Computed values

Ti2CN (P-3m1), +1.5% [0001] uniaxial strain / DFT (PBE) / density of states within about 0.2 eV of the Fermi level: 0.405 states/eV per atom / mean Fermi velocity: 3.814 10⁵ m/s / energy relative to the unstrained cell: 3.492 meV/atom / uniaxial stress, positive in tension: 7.687 GPa
molybdenum sulfide selenide (C2/m), biaxial ε_∥ = -2%, (100) plane / GFN1-xTB (tight binding) (remark: doubtful: it relaxed to a cell whose proportions differ from the given one's by over 8%) / calculated band gap: 1.23 eV [lab value: MoSeS (P3m1): optical gap = 1.78 eV (film, 1 layer, 0 K, photoluminescence of the neutral exciton)]
VZrP (Pnma), biaxial ε_∥ = -0.5%, (100) plane / DFT (r2SCAN) / volume: 15.2 Å³ per atom [lab value: unstrained VZrP (Pnma): volume = 15.39 Å³/atom (diffraction)]
Ge3Si (C2/m) / PET-OMAD-S (machine-learned potential) / volume: 22.0 Å³ per atom